DFT results

Measurements on unstrained ZnSnP2 (chalcopyrite, I-42d) find a band gap of 1.6 eV. According to DFT-HSE06, ordered chalcopyrite zinc tin diphosphide (-1% biaxial strain in the (001) plane) has a calculated E_g of 1.74 eV.
According to LC-ωPBE, Sr2CdPBi (space group Cmc21, no. 36) has a calculated E_g of 5.10 eV.